DFT results

With rigid-ion Morse (force field), we obtain for Zn4GeSiO8 (I-4) a V/N of 12 Å³ per atom.
Calculations on ordered Ge0.625Si0.375 (Pmm2, #25) (uniaxial strain ε = +0.75% along [100]) with DFT (r2SCAN) yield an a of 3.974 Å, a cell length b of 7.890 Å, a c-axis lattice parameter of 5.551 Å, a theoretical density of 4.269 g/cm3, a mean nearest-neighbour distance of 2.406 Å and a smallest first-neighbour distance of germanium of 2.397 Å.
Measurements on SiC (phase not stated) find a formation enthalpy of -65.3 kJ/mol (298 K, marked uncertain). With WC, we obtain for 2H-carborundum (P63mc, #186) an enthalpy of formation of -0.3 eV/atom.
With PET-OMAD-S (machine-learned potential), we obtain for rhombohedral AlBiO3 (R3c, #161) (2.5 GPa, relaxed from R3c) a V/N of 11 Å³ per atom.
With DFT-PBE, we obtain for Fe2NbTi3B (Fd-3m, #227) a net spin moment of 0.0 μ_B/atom.
With DFT-PBE, we obtain for thortveitite-type indium digermanate (C2/m, #12) an effective mass of electrons of 0.23 m_0.
Calculations on AlIn5P2As4 (Pm, #6) (ε_biax = -2.4% in the (001) plane) with PBE0 yield a calculated band gap E_g of 1.6 eV.
With DFT (LDA), we obtain for a sheet of HfZrSe4 (+2% uniaxial strain along a shortest lattice vector) a calculated E_g (direct) of 0.327 eV.
Calculations on vanadium monoboride (Fm-3m, #225) with DFT-PBEsol yield a density of states at the Fermi level of 0.263 states/eV per atom and a ⟨v_F⟩ of 4.422 10⁵ m/s.
Calculations on Ni2PI (Cm, #8) with DFT (r2SCAN) yield a calculated band gap E_g of 0.0 eV.
When BiBa2SbO6 (Fm-3m) is measured, the volume is 15.79 Å³/atom (diffraction). With DFT (r2SCAN), we obtain for cubic double perovskite BiBa2SbO6 a V/N of 16 Å³ per atom.
With GW (G0W0 from PBE), we obtain for Al2GaP2As (Imm2, #44) a calculated E_g (direct) of 2.365 eV.
Calculations on trigermanium tetranitride (P31c, #159) (at 8 gigapascals) with DFT-PBEsol yield a lowest Γ-point phonon frequency excluding acoustic modes (imaginary reported as negative) of 106.2 cm-1.
When unstrained RuBr3 (P63/mcm) is measured, the volume is 26.69 Å³/atom (293 K, diffraction). Calculations on ruthenium tribromide (P63/mcm, #193) (ε_biax = -2.4% in the (0001) plane) with PBE+D3(BJ) yield a V/N of 25 Å³ per atom.
With DFT-PBEsol, we obtain for Cu2MgCd3O6 (P31m, #157) a density of electronic states g(E) within roughly 0.4 eV on either side of the Fermi level of 0.516 states/eV per atom, a spin polarization near the Fermi level of -55.67 % and a largest local spin magnetic moment μ_spin of 0.576 Bohr magnetons.
With PBE+D3(BJ), we obtain for WNbS4 (P-6m2, #187) ((0001) in-plane biaxial strain of +4.5%, no out-of-plane cell relaxation) a lowest Γ-point phonon frequency excluding acoustic modes (imaginary reported as negative) of 22.48 cm-1.
Experiment gives CuGaO2 (R-3m) a volume of 11.32 Å³/atom (diffraction). With rev-vdW-DF2, we obtain for copper(I) gallium oxide (P4mm, #99) a V/N of 12 Å³ per atom.
Calculations on Zn2TaNb3Ge4Sb2 (I4mm) with DFT-PBEsol yield a V/N of 18 Å³ per atom.
With GFN1-xTB (tight binding), we obtain for germanium carbide (R-3m, #166) (remark: without LO-TO splitting) a maximum zone-center phonon frequency (no LO-TO splitting) of 941 cm-1.
Calculations on MnP-type nickel monogermanide (ε_biax = +1% in the (010) plane) with DFT-PBE yield a density of electronic states g(E) within roughly 0.2 eV on either side of the Fermi level of 0.337 states/eV per atom, a strain energy per atom of 1.215 meV per atom and a direction-averaged in-plane stress σ_ip (positive for tension) of 1.558 GPa.
Calculations on ordered Ti0.5Zr0.5N (P4/mmm, #123) with DFT-PBE (remark: without LO-TO splitting) yield a maximum zone-center phonon frequency (no LO-TO splitting) of 554 cm-1.
With GFN1-xTB (tight binding), we obtain for Al2Ga2InAs5 (I-4m2, #119) (ε_biax = +3% in the (001) plane) a V/N of 24 Å³ per atom.
With DFT (r2SCAN), we obtain for Ru2CeSi2 (I4/mmm, #139) (remark: without LO-TO splitting) a maximum zone-center phonon frequency (no LO-TO splitting) of 393 cm-1.
As measured, MgTiO3 (R-3) at ambient pressure has a volume of 10.26 Å³/atom (diffraction). Calculations on cubic perovskite magnesium titanium trioxide (at 8 gigapascals) with DFT-PBEsol yield a V/N of 11 Å³ per atom.